HSE gives In<sub>5</sub>GaSb<sub>6</sub> (P2, No. 3) a calculated largest gap near E<sub>F</sub> of 0.287 eV and a calculated HOMO-LUMO gap of 0.287 eV.
HSE gives KInCl<sub>3</sub> (R3, No. 146) a calculated largest gap near E<sub>F</sub> of 3.005 eV and a calculated HOMO-LUMO gap of 3.005 eV.
In experiments on undoped Cu2CdSnSe4 (I-42m), the band gap is 0.96 eV. vdW-DF3-opt2 predicts that Pb substituting for Cu in stannite Cu2CdSnSe4 (I-42m) (1 in 8) has a calculated largest gap near E<sub>F</sub> of 0.427 eV and a calculated HOMO-LUMO gap of 0.000 eV.
r2SCANh gives InGa3Se2S2 (P-3m1) a calculated largest gap near E<sub>F</sub> of 1.991 eV and a calculated HOMO-LUMO gap of 1.991 eV.
HSE predicts that a neutral S self-interstitial (S<sub>i</sub>) in Cd<sub>2</sub>ZnS<sub>3</sub> (Pmn2<sub>1</sub>, No. 31) (24-atom cell) has a calculated largest gap near E<sub>F</sub> of 1.706 eV and a calculated HOMO-LUMO gap of 1.706 eV.
r²SCAN predicts that Sc<sub>2</sub>PbZrO<sub>6</sub> (R3, No. 146) has a calculated largest gap near E<sub>F</sub> of 3.644 eV and a calculated HOMO-LUMO gap of 3.644 eV.
LDA predicts that Bi substituting for Ag (site 2 of 2) in Ag3PSe4 (Pmn21) (1 in 12) has a calculated largest gap near E<sub>F</sub> of 0.499 eV and a calculated HOMO-LUMO gap of 0.499 eV.
In the lab, InN (phase not stated) shows a band gap of 0.7 eV (298 K, low doping, approximate). r²SCAN predicts that B1 indium mononitride has a calculated largest gap near E<sub>F</sub> of 0.418 eV and a calculated HOMO-LUMO gap of 0.418 eV.
GGA-PBEsol gives a neutral vacant Cd site (Vac<sub>Cd</sub>) (next to 4 Se) in Cd<sub>3</sub>SSe<sub>2</sub> (P6<sub>3</sub>mc, No. 186) (48-atom cell) a calculated largest gap near E<sub>F</sub> of 0.640 eV and a calculated HOMO-LUMO gap of 0.000 eV.
Experiment gives Ba5Ta4O15 (P-3m1) a band gap of 4.5 eV (powder, diffuse reflectance). HSE gives Ba<sub>5</sub>Ta<sub>4</sub>O<sub>15</sub> (P-3m1, No. 164) a calculated largest gap near E<sub>F</sub> of 4.551 eV and a calculated HOMO-LUMO gap of 4.551 eV.
HSE predicts that a Pb substitutional on Bi (Pb<sub>Bi</sub>) in Bi<sub>2</sub>InS<sub>4</sub>Cl (C2/m, No. 12) (1 in 6) has a calculated largest gap near E<sub>F</sub> of 1.939 eV, a calculated HOMO-LUMO gap of 0.275 eV, a cell spin magnetic moment of 0.999 Bohr magnetons and a highest spin magnetic moment among all atomic sites of 0.152 Bohr magnetons.
DSH gives a Sr substitutional on Bi (Sr<sub>Bi</sub>) in Bi<sub>2</sub>Ge<sub>3</sub>O<sub>9</sub> (P6<sub>3</sub>/m, No. 176) (1 in 4) a calculated largest gap near E<sub>F</sub> of 3.468 eV, a cell spin magnetic moment of 1 Bohr magnetons and a highest spin magnetic moment among all atomic sites of 0.219 Bohr magnetons.
revPBE0 predicts that a neutral vacant H site (Vac<sub>H</sub>) in NaCu<sub>2</sub>H<sub>2</sub>Se<sub>2</sub>O<sub>10</sub> (C2/m, No. 12) (34-atom cell) (remark: doubtful) has a calculated largest gap near E<sub>F</sub> of 1.272 eV.
Measurements on Ba5Nb4O15 (P-3m1) find an optical gap of 3.91 eV (at an unstated temperature, from the onset of diffuse reflectance, on a powder). DD-r2SCANH predicts that a P substitutional on O (P<sub>O</sub>) (site 3 of 3) in Ba<sub>5</sub>Nb<sub>4</sub>O<sub>15</sub> (P-3m1, No. 164) (1 in 15) has a calculated largest gap near E<sub>F</sub> of 0.606 eV and a calculated HOMO-LUMO gap of 0.000 eV.
HSE predicts that an Ag substitutional on Pd (Ag<sub>Pd</sub>) in SrPdBi<sub>2</sub>O<sub>6</sub> (R3, No. 146) (1 in 4) has a calculated largest gap near E<sub>F</sub> of 0.668 eV.
HSE06+D3(BJ) predicts that ordered In<sub>0.625</sub>Ga<sub>0.375</sub>Te<sub>0.5</sub>Se<sub>0.5</sub> (P3m1, No. 156) has a calculated largest gap near E<sub>F</sub> of 0.650 eV and a calculated HOMO-LUMO gap of 0.650 eV.